First-principles data

| Crystal | Symmetry | System | Theory | Computed band gap [eV] | expt. |
|---|---|---|---|---|---|
| trigonal Ru7Rh2Pt5 | P3m1 | +2.4% (10-10) biaxial strain, out-of-plane dimension fixed | PBEsol | 0.00 | - |
| cubic SrTiO3 | - | - | AM05 | 1.80 | band gap 3.2 eV (powder, photoelectrochemical photocurrent spectrum) |